Calculated properties

Q: What does rVV10 give for Al4B4N7As (space group Pm)?
A: The volume per atom is 12.6 Å3/atom.

Task: estimate the DFT-PBE result for CsPbCl2Br (space group P4/mmm).
Answer: θ_D from the mean sound velocity 146.1 K

Task: estimate the CHGNet 0.3.0 (machine-learned potential) result for LiLa2FeO6 (space group R-3) (-2.4% biaxial strain in the (0001) plane).
Answer: strain energy E_s 7.631 meV atom⁻¹ and average in-plane stress (tensile positive) -4.519 GPa

Task: estimate the DFT (LDA) result for wurtzite cadmium sulphide (biaxial ε_∥ = +3%, (0001) plane).
Answer: volume per atom 24.3 Å3/atom
Experiment gives unstrained CdS (P63mc) a volume of 25.12 Å³/atom (diffraction).

Task: estimate the DFT-PBEsol result for 3C-SiC (space group F-43m) (+0.5% biaxial strain in the (111) plane) (remark: without LO-TO splitting).
Answer: highest-frequency Γ mode without LO–TO splitting 783 cm⁻¹
Measurements on unstrained SiC (3C (zinc blende), F-43m) find a highest zone-centre phonon of 797.5 cm⁻¹ (292 K, FTIR reflectance).

Task: estimate the DFT-PBEsol result for HfCoNiSi2 (space group P4_2/mmc, No. 131).
Answer: ρ 8.933 g cm⁻³, mean NN distance 2.356 Å, lattice constant a 3.691 Å and length of lattice vector c 9.612 Å

Task: estimate the PET-OMat-S (machine-learned potential) result for La3YO6 (space group Cm, No. 8) (+2% biaxial (001) strain at constant perpendicular cell length).
Answer: strain energy E_s 10.88 meV atom⁻¹ and average in-plane stress (tensile positive) 5.192 GPa

Q: What does BLYP give for Li3N (space group P6/mmm) (+1% uniaxial strain along [0001], other dimensions held)?
A: The calculated minimum direct energy gap is 1.487 eV.

Q: What does PBEsol+D3(BJ) give for a two-dimensional (2D) nanosheet of cadmium(II) iodide?
A: The calculated minimum direct energy gap is 2.659 eV.

Q: What does GFN1-xTB (tight binding) give for Si5CGe4 (space group Imm2, No. 44)?
A: The incompressibility is 87 GPa.

Task: estimate the DFT-PBEsol result for SnFeGe (space group Ima2) (spins ferromagnetic).
Answer: density of states within about 0.4 eV of the Fermi energy 0.575 states/eV per atom, spin polarization near the Fermi level -25.69 % and maximum local spin moment 1.486 Bohr magnetons

Task: estimate the PET-OMat-S (machine-learned potential) result for Ag2Cu3NiSn2 (space group Pm, No. 6).
Answer: incompressibility 98 GPa

Task: estimate the DFT-PBEsol result for tellurium (space group C2/m, No. 12) (pressurized to 0.5 GPa) (remark: doubtful).
Answer: longest Te–neighbour distance in the first coordination sphere 3.219 Å

Q: What does PBE0@PBE give for ordered In0.5Al0.5P (space group P3m1, No. 156)?
A: The calculated minimum direct energy gap is 3.058 eV.
When In0.5Al0.5P (alloy, F-43m) is measured, the smallest direct gap is 2.61 eV (film, 6e+17 carriers per cm³, p-type cladding layer in laser structure, photoreflectance).

Task: estimate the PET-OMAD-S (machine-learned potential) result for Hf3NbN4 (space group R-3m, No. 166).
Answer: Hill shear modulus 154.2 GPa, polycrystalline Young's modulus (Hill) 384.3 GPa, elastic stiffness constant C11 445.2 GPa, elastic stiffness constant C12 131.9 GPa, elastic stiffness constant C13 180.2 GPa and elastic stiffness constant C33 397.9 GPa

Q: What does PW91 give for fcc cobalt?
A: The density of states within about 0.2 eV of the Fermi energy is 1.143 states/eV per atom, the average band velocity magnitude at E_F is 3.767 10⁵ m/s, the spin polarization near the Fermi level is -74.06 % and the maximum local spin moment is 1.681 Bohr magnetons.
In the lab, Co (cubic close-packed (fcc), nanocrystalline, Fm-3m) shows an ordered moment of 1.8 μB (film, 21.6 nm, for Co, 300 K, SQUID magnetometry).